{"compound": "TaNbCo₃Ag", "space_group": "R3m, rhombohedral", "method": "vdW-DF2", "formation energy [eV per atom]": 0.20}
{"compound": "ZrMo₂Se₈", "space_group": "P3̄m1, trigonal", "method": "optB88-vdW", "remark": "without LO-TO splitting", "highest zone-center phonon frequency [cm⁻¹]": 360}
{"compound": "K2WO4", "space_group": "I-42m", "method": "MACE-MPA-0 (machine-learned potential)", "bulk modulus [GPa]": 21}
{"compound": "CaSnO₂", "space_group": "Pmmn, orthorhombic", "method": "GGA-PBEsol", "volume [Å³ per atom]": 18.0}
{"compound": "GeSi₂C₂Sn", "space_group": "P3m1, trigonal", "method": "GGA-PBEsol", "volume [Å³ per atom]": 15.4}
{"compound": "TaNbV₂N₄", "space_group": "Pmm2, orthorhombic", "method": "optPBE-vdW", "volume [Å³ per atom]": 10.0}
{"compound": "Hf₃ZrCN₃", "space_group": "Pm3̄m, cubic", "method": "RPA@r²SCAN", "formation energy [eV per atom]": -1.65}
{"compound": "MgMoO₄ (magnesium molybdate)", "space_group": "P2₁/c, monoclinic", "method": "GGA-PBEsol", "formation energy [eV per atom]": -2.29, "experimental value": "MgMoO4 (C2/m): formation enthalpy -335.5 kcal/mol (298 K)"}
{"compound": "Mg2Cd3S4Se", "space_group": "Imm2", "system": "+0.75% biaxial strain in the (001) plane", "method": "r²SCAN-L", "volume [Å³ per atom]": 25.0}
{"compound": "Sc₄As₃S", "space_group": "Cmmm, orthorhombic", "system": "-2% biaxial strain in the (001) plane", "method": "GGA-PBEsol", "remark": "without LO-TO splitting", "highest zone-center phonon frequency [cm⁻¹]": 314}
{"compound": "Nb₆TiPt", "space_group": "Pm3̄, cubic", "method": "GGA-PBEsol", "bulk modulus [GPa]": 195}
{"compound": "Rb₂PtF₄Cl₂", "space_group": "I4/mmm, tetragonal", "method": "GGA-PBEsol", "mean electron effective mass [electron masses]": 0.82}
{"compound": "Cs3Ag2Br", "space_group": "P4/mmm", "method": "r²SCAN", "volume [Å³ per atom]": 42.7}
{"compound": "BCl₃ (trichloroborane)", "space_group": "P6₃/m, hexagonal", "method": "vdW-DF3-opt2", "volume [Å³ per atom]": 24.3, "experimental value": "volume 26.21 Å³/atom (diffraction)"}
{"compound": "PbRuTeO₆", "space_group": "P312, trigonal", "method": "MACE-MPA-0 (machine-learned potential)", "volume [Å³ per atom]": 14.9}
{"compound": "PtAg₃", "space_group": "Pm3̄m, cubic", "system": "at 2 GPa", "method": "GGA-PBEsol", "remark": "doubtful", "density of states within about 0.2 eV of the Fermi level [states/eV per atom]": 0.300}
{"compound": "WTiC₂", "space_group": "P6̄, hexagonal", "method": "r²SCAN", "theoretical band gap [eV]": 0.00}
{"compound": "Ti₆N", "space_group": "P3̄1m, trigonal", "system": "+1.5% biaxial strain in the (0001) plane", "method": "PET-OMat-S (machine-learned potential)", "volume [Å³ per atom]": 15.8}
{"compound": "LaRh₂B₂O", "space_group": "I4/mmm, tetragonal", "method": "rev-vdW-DF2", "volume [Å³ per atom]": 12.8}
{"compound": "RaAlO₆I", "space_group": "P312, trigonal", "method": "GGA-PBEsol", "lowest optical phonon at the zone centre (negative if imaginary) [cm⁻¹]": 79.63, "mean electronic relative permittivity": 3.415, "long-wavelength refractive index (mean over directions)": 1.848, "birefringence (extraordinary less ordinary index)": -0.072}
{"compound": "TiCoNiAl", "space_group": "Pmmm, orthorhombic", "method": "EAM (force field)", "volume [Å³ per atom]": 13.9}
{"compound": "Ag₃Sb", "space_group": "Pmmn, orthorhombic", "system": "+2.25% biaxial strain in the (010) plane", "method": "GGA-PBEsol", "remark": "without LO-TO splitting", "highest zone-center phonon frequency [cm⁻¹]": 150}
{"compound": "Mg3CdTe4", "space_group": "P-43m", "method": "HSE", "volume [Å³ per atom]": 34.1}
{"compound": "SrYPt2Zn2", "space_group": "P-3m1", "method": "PET-OMat-S (machine-learned potential)", "bulk modulus [GPa]": 68}